{"compound": "AlB2-type MgB2", "space_group": "P6/mmm", "method": "PBEsol", "lattice constant a [Å]": 3.062, "lattice constant c [Å]": 3.506, "density [g/cm³]": 2.679, "mean distance to the nearest neighbour [Å]": 2.009, "experimental value": "a = 3.086, c = 3.521 Å (hexagonal, P6/mmm, powder, 300 K, diffraction), density = 2.62 g/cm³ (X-ray density)"}
{"compound": "CoPt2Cu2", "space_group": "P-3m1", "system": "under uniaxial strain of -2.4% in the [0001] direction", "method": "PBEsol", "magnetic moment [μB/atom]": 0.42}
{"compound": "V3Nb2Al", "space_group": "P4/mmm", "method": "optB88-vdW", "density of states within about 0.2 eV of the Fermi level [states/eV per atom]": 0.988}
{"compound": "Y3ScO6", "space_group": "R-3", "method": "PBEsol", "formation energy [eV/atom]": -3.70}
{"compound": "Ta3Nb2Rh", "space_group": "P4/mmm", "system": "ε_biax = +1.5% in the (001) plane, all other strains zero", "method": "GAM", "density of states within about 0.2 eV of the Fermi level [states/eV per atom]": 0.901}
{"compound": "Rb2SnH5F", "space_group": "I4mm", "system": "uniaxial [100] strain of +2.25%, laterally clamped", "method": "HSE06", "calculated band gap [eV]": 2.97}
{"compound": "InBN2", "space_group": "C2/m", "method": "r2SCAN+rVV10", "density [g/cm³]": 5.833, "mean distance to the nearest neighbour [Å]": 1.620, "lattice constant a [Å]": 12.24, "lattice constant b [Å]": 2.783, "lattice constant c [Å]": 5.585, "β of the conventional cell [°]": 113.1}
{"compound": "Cu3BiSe4", "space_group": "P-43m", "system": "at the lattice parameters of Cu3BiS4", "method": "r2SCAN+rVV10", "density of states within about 0.2 eV of the Fermi level [states/eV per atom]": 0.363}
{"compound": "Ba3NiO4", "space_group": "R-3c", "method": "HSE12s", "largest spin moment on one atom [μB]": 1.594}
{"compound": "K3Mg2F7", "space_group": "I4/mmm", "system": "ε_biax = -3% in the (001) plane, all other strains zero", "method": "r²SCAN", "mean distance to the nearest neighbour [Å]": 2.116, "shortest distance from K to its first shell of neighbours [Å]": 2.578, "longest distance from K to its first shell of neighbours [Å]": 2.766}
{"compound": "Cd2LaInSi", "space_group": "I4mm", "method": "PBEsol", "formation energy [eV/atom]": -0.33}
{"compound": "SrAuZn2Ga", "space_group": "I4mm", "method": "rSCAN", "density of states within about 0.2 eV of the Fermi level [states/eV per atom]": 0.449}
{"compound": "CrO", "space_group": "P42/mmc", "system": "(001) in-plane biaxial strain of -2.4%", "method": "TASK", "hole mass (harmonic mean over directions) [m_e]": 2.624, "largest spin moment on one atom [μB]": 3.527}
{"compound": "Ni5In2", "space_group": "Cccm", "system": "(001) in-plane biaxial strain of +1.5%", "method": "HSE06", "density of states within about 0.4 eV of the Fermi level [states/eV per atom]": 0.469, "energy relative to the unstrained cell [meV/atom]": 4.672, "mean in-plane stress, positive in tension [GPa]": 3.643}
{"compound": "MnCoP2", "space_group": "P4/mmm", "system": "at p = 6 GPa", "method": "HISS", "calculated band gap [eV]": 0.00}
{"compound": "CdAlSbS", "space_group": "R3m", "method": "TASK", "calculated smallest direct gap [eV]": 1.419}
{"compound": "BaLuO6I", "space_group": "P312", "method": "HSE06", "remark": "doubtful", "hole mass (harmonic mean over directions) [m_e]": 1.541}
{"compound": "W3Si2", "space_group": "P4/mbm", "system": "-1% biaxial strain in the (001) plane", "method": "HSE06", "calculated band gap [eV]": 0.00}
{"compound": "FePt2Ni", "space_group": "P4/mmm", "system": "(001) in-plane biaxial strain of +1.5%", "method": "r2SCAN+SOC", "density of states within about 0.2 eV of the Fermi level [states/eV per atom]": 0.616, "largest spin moment on one atom [μB]": 3.442, "largest orbital moment on one atom, in size [μB]": 0.076}
{"compound": "KBiHf2O6", "space_group": "R3", "method": "HSE06", "remark": "doubtful: two programs disagree under PBEsol", "formation energy [eV/atom]": -2.80}
{"compound": "Cs4SrCaMg2Bi4", "space_group": "Fmm2", "method": "PBEsol", "volume [Å³/atom]": 41.5}
{"compound": "Ca2Pt2Hg", "space_group": "Immm", "method": "r2SCAN+SOC", "density of states within about 0.2 eV of the Fermi level [states/eV per atom]": 0.427}
{"compound": "Ti3Pt12Cu", "space_group": "P4/mmm", "method": "HSE06", "formation energy [eV/atom]": -0.83}
{"compound": "As4S3", "space_group": "R-3m", "method": "rev-vdW-DF2", "density of states within about 0.4 eV of the Fermi level [states/eV per atom]": 0.090}
{"compound": "Mg2Hg3S4Se", "space_group": "Imm2", "method": "TPSS", "remark": "doubtful: it includes the strain energy of another functional's geometry", "formation energy [eV/atom]": -0.64}
{"compound": "famatinite-type Cu3SbSe4", "system": "(110) in-plane biaxial strain of -0.75%", "method": "LDA", "density of states within about 0.2 eV of the Fermi level [states/eV per atom]": 0.304}
{"compound": "FeTeCl7", "space_group": "P1", "system": "at p = 8 GPa", "method": "HSE06+D3(BJ)", "calculated band gap [eV]": 2.37}
{"compound": "Rb3K2HgSb2", "space_group": "R-3m", "method": "r2SCAN+SOC", "volume [Å³/atom]": 41.8}
{"compound": "VPtGa", "space_group": "Cmcm", "system": "-3% uniaxial strain along [010]", "method": "PBEsol", "remark": "doubtful", "energy relative to the unstrained cell [meV/atom]": 9.608}
{"compound": "Ta2Se5", "space_group": "Pmmn", "system": "(001) in-plane biaxial strain of -1%", "method": "rVV10", "electron effective mass [m_e]": 0.46}
{"compound": "MnFeAl", "space_group": "I4mm", "method": "r2SCAN-L", "remark": "doubtful: it includes the strain energy of another functional's geometry", "formation energy [eV/atom]": -0.15}
{"compound": "Mn7Pd9", "space_group": "I4/mmm", "system": "at p = 3 GPa", "method": "r²SCAN", "remark": "not the ground state", "lattice constant a [Å]": 8.309, "lattice constant c [Å]": 6.838, "density [g/cm³]": 9.444, "mean distance to the nearest neighbour [Å]": 2.639, "shortest distance from Pd to its first shell of neighbours [Å]": 2.610, "longest distance from Pd to its first shell of neighbours [Å]": 3.196}